At the HSE06 level, cadmium tin phosphide (#115) shows a theoretical bandgap energy of 0.76 eV. Experimentally, CdSnP2 (chalcopyrite, I-42d) has a band gap of 1.17 eV (298 K, direct).

At the PBEsol level, Au₂BaP₄ (#70) (under 2 GPa) shows a theoretical bandgap energy of 0.23 eV.

According to LDA, ZrV2Se4Te2 (P3m1) (no spin) has a theoretical bandgap energy of 0.00 eV.

At the HSE06 level, InIrMgZr (#216) shows a theoretical bandgap energy of 1.13 eV.

At the r²SCANh level, MgO₅Te₂ (#15) shows a theoretical bandgap energy of 3.55 eV.

According to QSGW, GeO₄Si (#109) (biaxially strained by -3% in the (001) plane) has a theoretical bandgap energy of 7.70 eV.

At the HSE06 level, Al₄GeSnTe₂ (#82) (under uniaxial strain of +2.4% in the [110] direction) shows a theoretical bandgap energy of 1.38 eV.

According to PBEsol, GeHf₃Si₅ (#5) has a theoretical bandgap energy of 0.00 eV.

At the sX-LDA level, Ca₅Se₄Te (#87) shows a theoretical bandgap energy of 2.52 eV.

According to optB88-vdW, Al₄Co₂RhRu (#139) (biaxially strained by +0.75% in the (001) plane) has a theoretical bandgap energy of 0.00 eV.

At the RS-DDH level, C2H6N4Se2 (P21/c) shows a theoretical bandgap energy of 2.96 eV.

According to evGW0@PBEsol, 3R-copper gallium oxide has a theoretical bandgap energy of 2.32 eV. In the lab, it shows a band gap of 2.55 eV (powder, optical absorption).

According to DD-r²SCANH, Ne (P63/mmc) has a theoretical bandgap energy of 22.70 eV. In the lab, Ne (solid, Fm-3m) shows a band gap of 21.4 eV (between occupied and unoccupied single-particle bands).

At the r²SCANh level, H₃LiO₂ (#12) shows a theoretical bandgap energy of 6.50 eV.

According to r2SCAN, AlBiTe (#62) (fixed InBiTe cell) has a theoretical bandgap energy of 0.91 eV.

At the HSE06+D3 level, C₇H₉N (#15) (under 6 GPa) shows a theoretical bandgap energy of 4.16 eV.

According to r2SCAN, Ge₄Pb₅Si₇ (#6) (under +3.6% shear between [010] and [001]) has a theoretical bandgap energy of 0.00 eV.

According to PBEsol, Hf3Ga2 (P4/mbm) (+2% biaxial strain in the (001) plane) has a theoretical bandgap energy of 0.00 eV.

At the PBEsol level, HfMn₄Ti₆Zr (#139) (under 5 GPa) shows a theoretical bandgap energy of 0.00 eV.

According to HSE06+D3(BJ), In4Sb2Se9 (Cm) has a theoretical bandgap energy of 0.49 eV.

At the HSE06 level, InGa6Sb4As3 (R3m) shows a theoretical bandgap energy of 0.00 eV.

At the r2SCAN level, PbSb2O6 (Pmma) (remark: doubtful) shows a theoretical bandgap energy of 2.26 eV. Experimentally, PbSb2O6 (P-31m) has an optical gap of 3.54 eV (taking the edge as indirect, at an unstated temperature, by diffuse reflectance, on a powder).

According to PBEsol+D3, CdO₈Zn₇ (#156) (under biaxial strain of +2% in the (11-20) plane, other dimensions fixed) has a theoretical bandgap energy of 0.26 eV.

According to vdW-DF-C09, WMo5N3 (P3m1) has a theoretical bandgap energy of 0.00 eV.